Computed values

When Ga5B2N7 in R3m, #160 is calculated with GFN1-xTB (tight binding) (remark: without LO-TO splitting), the highest Γ-point phonon frequency is 1017 cm-1.
We ran PBEsol on HgZnSe2 in P3m1 (-2% uniaxial strain along [0001]) (remark: without LO-TO splitting) and found that its highest Γ-point phonon frequency is 213 cm-1.
We ran PET-OMAD-S (machine-learned potential) on 2H-GaSb (remark: without LO-TO splitting) and found that its highest Γ-point phonon frequency is 214 cm-1. Experimentally, GaSb (F-43m) has a highest zone-centre phonon of 226 cm⁻¹ (by Raman scattering, on a bulk sample).
When Ca4Nb2O9 in P-3m1 is calculated with SevenNet-l3i5 (machine-learned potential) (remark: without LO-TO splitting), the highest Γ-point phonon frequency is 859 cm-1.
When PbHgSSe in P3m1, #156 is calculated with MACE-MPA-0 (machine-learned potential) (remark: without LO-TO splitting), the highest Γ-point phonon frequency is 166 cm-1.
When In3Al2P4Sb in P1 (on the lattice of In3Al2As4Sb) is calculated with PBEsol (remark: without LO-TO splitting), the highest Γ-point phonon frequency is 377 cm-1.
When Na2O in Pn-3m, #224 is calculated with PBEsol (remark: without LO-TO splitting), the highest Γ-point phonon frequency is 432 cm-1.
When ScMnCo in Amm2 is calculated with MACE-MPA-0 (machine-learned potential) (remark: without LO-TO splitting), the highest Γ-point phonon frequency is 285 cm-1.
We ran PET-OMat-S (machine-learned potential) on TiWC in P3m1, #156 (remark: without LO-TO splitting) and found that its highest Γ-point phonon frequency is 672 cm-1.
When Sn2GeS3 in P-3m1, #164 is calculated with PBE (remark: without LO-TO splitting), the highest Γ-point phonon frequency is 230 cm-1.
We ran Stillinger-Weber (force field) on ordered CdSe0.5S0.5 in P-4m2, #115 (remark: without LO-TO splitting) and found that its highest Γ-point phonon frequency is 368 cm-1.
We ran PET-OMAD-S (machine-learned potential) on PbGe in F-43m, #216 (remark: without LO-TO splitting) and found that its highest Γ-point phonon frequency is 180 cm-1.
We ran MACE-MPA-0 (machine-learned potential) on ordered Hf0.5Ti0.5NbN2 in P2/m, #10 (remark: without LO-TO splitting) and found that its highest Γ-point phonon frequency is 548 cm-1.
We ran PBEsol on TlGaSb2 in P4/mmm, #123 (remark: without LO-TO splitting) and found that its highest Γ-point phonon frequency is 93 cm-1.
When Mg2CdGe3O6 in Cm is calculated with MACE-MPA-0 (machine-learned potential) (remark: without LO-TO splitting), the highest Γ-point phonon frequency is 668 cm-1.
We ran PBEsol on CsBrF6 in R-3 (remark: without LO-TO splitting) and found that its highest Γ-point phonon frequency is 551 cm-1. Experimentally, CsBrF6 (R-3) has a highest zone-centre phonon of 562 cm⁻¹ (powder, Raman).